With r2SCAN, we obtain for Sc2PdCu [P4/mmm] (remark: without LO-TO splitting) a maximum zone-center phonon frequency (no LO-TO splitting) of 261 1/cm.
With r2SCAN, we obtain for orthorhombic Mo2BC [Amm2] (remark: without LO-TO splitting) a maximum zone-center phonon frequency (no LO-TO splitting) of 588 1/cm.
Calculations on TiVCr4 [F-43m] (on the lattice of TiTaCr4) with MACE-MPA-0 (machine-learned potential) (remark: without LO-TO splitting) yield a maximum zone-center phonon frequency (no LO-TO splitting) of 296 1/cm.
With r2SCAN, we obtain for cubic ZrAg3NaTe4 [P-43m] (remark: without LO-TO splitting) a maximum zone-center phonon frequency (no LO-TO splitting) of 232 1/cm.
With HSE06, we obtain for cubic CrNb3C4 [Pm-3m] (+2% biaxial strain in the (001) plane) (remark: without LO-TO splitting) a maximum zone-center phonon frequency (no LO-TO splitting) of 643 1/cm.
With PBEsol, we obtain for trigonal Zr2Ta2CN [P3m1] (remark: without LO-TO splitting) a maximum zone-center phonon frequency (no LO-TO splitting) of 615 1/cm.
Calculations on NiAs-type AlAs (+2% uniaxial strain along [0001], other dimensions held) with GFN1-xTB (tight binding) (remark: doubtful: it relaxed to a cell whose proportions differ from the given one's by over 8%; without LO-TO splitting) yield a maximum zone-center phonon frequency (no LO-TO splitting) of 270 1/cm. In experiments on unstrained AlAs (zinc blende, F-43m), the highest zone-centre phonon is 363 cm⁻¹ (Raman).
With LDA, we obtain for trigonal ZrBaP2O8 [P-3m1] (remark: without LO-TO splitting) a maximum zone-center phonon frequency (no LO-TO splitting) of 1206 1/cm.